| crystal | space group | system | experimental value | theory | result |
|---|---|---|---|---|---|
| intermetallic SrAu₅ | P6/mmm | Cs on the Sr site, Cs doping level: 16.7% | - | DFT-r2SCAN | a-axis length 5.755 Å; cell parameter along the c axis 4.530 Å; average bond length at the dopant site (18 nearest neighbors) 3.612 Å; ΔV_atom/V_atom 1.485 % |
| tungsten ruthenium iridium oxide WRuIr₂O₈ | Cmmm | - | - | DFT-PBE | a-axis length 6.502 Å; lattice constant b 6.641 Å; cell parameter along the c axis 6.190 Å |
| scandium indium aluminum nitride ScIn₂AlN₄ | P4̄2m | Hg on the Al site, 1/4 substitution | - | DFT-PBE | a-axis length 4.938 Å; cell parameter along the c axis 4.793 Å; average bond length at the dopant site (4 nearest neighbors) 2.322 Å; ΔV_atom/V_atom 3.147 % |
| intermetallic GaSn | I4̄m2 | Bi on the Sn site, 1/16 substitution | - | DFT-PBE | a-axis length 5.551 Å; cell parameter along the c axis 3.134 Å; average bond length at the dopant site (6 nearest neighbors) 3.048 Å; ΔV_atom/V_atom 0.663 % |
| AlTi₄N₃ MAX phase | - | Ge on the Al site, Ge doping level: 16.7% | - | DFT-PBE | a-axis length 2.994 Å; cell parameter along the c axis 23.40 Å; average bond length at the dopant site (12 nearest neighbors) 2.895 Å; ΔV_atom/V_atom -0.307 % |
| La₃Cs₃Si₂I₄ | Cc | Ba on the La site (site 1 of 3), 1/6 substitution | - | DFT-PBE | a-axis length 10.36 Å; lattice constant b 14.64 Å; cell parameter along the c axis 15.71 Å; average bond length at the dopant site (2 nearest neighbors) 3.277 Å; ΔV_atom/V_atom 3.020 % |
| cubic SbNa3 | Fm-3m | - | SbNa3 (hexagonal, P63/mmc): density 2.67 g/cm³ (calculated density) | DFT-r2SCAN | a-axis length 7.441 Å; density ρ 3.075 g cm⁻³; mean nearest-neighbour distance 3.222 Å; min. internuclear distance 3.222 Å |
| BaCa2NSb | P4/mmm | - | - | DFT-PBE | a-axis length 4.987 Å |
| ordered Ge₀.₂Si₀.₈ | Imma | Bi on the Ge site, 1/6 substitution | - | DFT-PBE | a-axis length 3.926 Å; lattice constant b 3.925 Å; cell parameter along the c axis 27.80 Å; average bond length at the dopant site (4 nearest neighbors) 2.669 Å; ΔV_atom/V_atom 1.989 % |
| intermetallic Li₂AuGa | F4̄3m | Zn on the Ga site, 1/8 substitution | - | DFT-r2SCAN | a-axis length 6.163 Å; average bond length at the dopant site (8 nearest neighbors) 2.682 Å; ΔV_atom/V_atom 0.008 % |
| Cd₂HgS₂Se | P3m1 | In on the Cd site (next to 3 S and 1 Se), In doping level: 25% | - | DFT-PBE | a-axis length 4.320 Å; cell parameter along the c axis 10.54 Å; average bond length at the dopant site (4 nearest neighbors) 2.670 Å; ΔV_atom/V_atom 2.833 % |
| barium tin sulfide Ba₂SnS₄ | P2₁/c | Se on the S site (site 1 of 4), 1/16 substitution | - | DFT-PBE | a-axis length 8.620 Å; lattice constant b 8.784 Å; cell parameter along the c axis 12.11 Å; average distance from the dopant atom to the nearest neighboring atom 2.562 Å; ΔV_atom/V_atom 0.671 % |
| SnGe₃SSe₃ | Pm | - | - | rVV10 | a-axis length 4.559 Å; lattice constant b 3.957 Å; cell parameter along the c axis 11.22 Å |
| europium boride EuB₆ | Pm3̄m | - | a = 4.18 Å (CaB6 type) | DFT-PBEsol | a-axis length 4.128 Å |
| delafossite CuInO2 | R-3m | - | a = 3.29, c = 17.39 Å (3-layer polytype, powder) | DFT-PBEsol | a-axis length 3.309 Å; cell parameter along the c axis 17.26 Å; density ρ 6.404 g cm⁻³; mean nearest-neighbour distance 1.910 Å; min. internuclear distance 1.819 Å |
| NaAsF₆ | R3̄ | Li on the Na site, 1/4 substitution | - | DFT-PBEsol | a-axis length 5.310 Å; cell parameter along the c axis 14.00 Å; average bond length at the dopant site (6 nearest neighbors) 2.162 Å; ΔV_atom/V_atom -4.288 % |
| tin oxide SnO₂ | P3₁21 | - | SnO2 (tetragonal, P42/mnm): density 6950 kg/m³ (293 K) | DFT-PBE | a-axis length 5.482 Å; cell parameter along the c axis 6.383 Å; density ρ 4.520 g cm⁻³; mean nearest-neighbour distance 1.968 Å; min. internuclear distance 1.968 Å |
| ScGeSbTe₄ | R3m | - | - | r2SCAN+rVV10 | a-axis length 4.171 Å; cell parameter along the c axis 41.95 Å |
| Sc2Y3AlN6 | P2/m | C substituting for N (next to 2 Sc and 4 Y), 1 in 12 | - | DFT-PBE | a-axis length 5.731 Å; lattice constant b 3.306 Å; cell parameter along the c axis 8.107 Å; average bond length at the dopant site (6 nearest neighbors) 2.390 Å; ΔV_atom/V_atom 0.883 % |
| molybdenum phosphide MoP₄ | C2/c | - | a = 5.313, b = 11.139, c = 5.82 Å (on the paper's own axes) | DFT-PBEsol | a-axis length 5.294 Å; lattice constant b 11.12 Å; cell parameter along the c axis 5.778 Å; density ρ 4.584 g cm⁻³; mean nearest-neighbour distance 2.238 Å; conventional-cell β 110.5 ° |
| SnZrS₃Se | P3m1 | Sb on the Se site, 1/4 substitution | - | r2SCAN+D3(BJ) | a-axis length 3.695 Å; cell parameter along the c axis 12.15 Å; average bond length at the dopant site (3 nearest neighbors) 2.899 Å; ΔV_atom/V_atom 1.364 % |
| ZrNbC2 | R-3m | - | - | DFT-PBEsol | a-axis length 3.211 Å; cell parameter along the c axis 15.79 Å |
| ordered Ge₀.₆₂₅Si₀.₃₇₅ | R3m | - | - | DFT-r2SCAN | a-axis length 3.942 Å; cell parameter along the c axis 38.61 Å |
| silver lead oxide Ag₅Pb₂O₆ | P3̄1m | Bi on the Pb site, 1/4 substitution | - | DFT-r2SCAN | a-axis length 5.997 Å; cell parameter along the c axis 6.426 Å; average bond length at the dopant site (6 nearest neighbors) 2.328 Å; ΔV_atom/V_atom 1.025 % |
| Si₂CGe | R3m | Al on the Si site (next to 4 C), 1/16 substitution | - | DFT-PBE | a-axis length 3.452 Å; cell parameter along the c axis 35.88 Å; average bond length at the dopant site (4 nearest neighbors) 2.121 Å; ΔV_atom/V_atom 0.633 % |
| ordered Zr₀.₅Ti₀.₅O₂ | Pmc2₁ | - | Zr0.5Ti0.5O2 (orthorhombic, Pbcn): density 5.15 g/cm³ (theoretical density from unit cell) | DFT-PBEsol | a-axis length 3.855 Å; lattice constant b 9.370 Å; cell parameter along the c axis 6.130 Å; density ρ 3.046 g cm⁻³; mean nearest-neighbour distance 1.896 Å; mean bond length at the Zr site for 5-fold coordination 2.024 Å |
| body-centered cubic W | - | substitutional Nb, Nb doping level: 12.5% | - | DFT-r2SCAN | a-axis length 3.183 Å; average bond length at the dopant site (8 nearest neighbors) 2.757 Å; ΔV_atom/V_atom 1.388 % |
| SrB₄S₇ | Pmn2₁ | As on the S site (site 4 of 4), As doping level: 7.14% | - | DFT-PBEsol | a-axis length 13.16 Å; lattice constant b 5.482 Å; cell parameter along the c axis 5.260 Å; average bond length at the dopant site (2 nearest neighbors) 2.086 Å; ΔV_atom/V_atom 1.174 % |
| MoAl5 | P6322 | Pb substituting for Al (site 1 of 3), 1 in 30 | - | DFT-r2SCAN | a-axis length 4.909 Å; cell parameter along the c axis 8.871 Å; average bond length at the dopant site (12 nearest neighbors) 2.874 Å; ΔV_atom/V_atom 2.221 % |
| yttrium indium nitride Y₃In₂N₅ | R3̄m | Zn on the In site, 1/6 substitution | - | DFT-PBE | a-axis length 3.447 Å; cell parameter along the c axis 40.54 Å; average bond length at the dopant site (6 nearest neighbors) 2.400 Å; ΔV_atom/V_atom -0.834 % |
| platinum germanide Pt₂Ge | P31m | - | - | DFT-PBE | a-axis length 6.805 Å; cell parameter along the c axis 3.557 Å |
| ReMoS₂Se₂ | P1 | - | - | PBE+D3(BJ) | a-axis length 3.172 Å; lattice constant b 5.544 Å; cell parameter along the c axis 12.83 Å |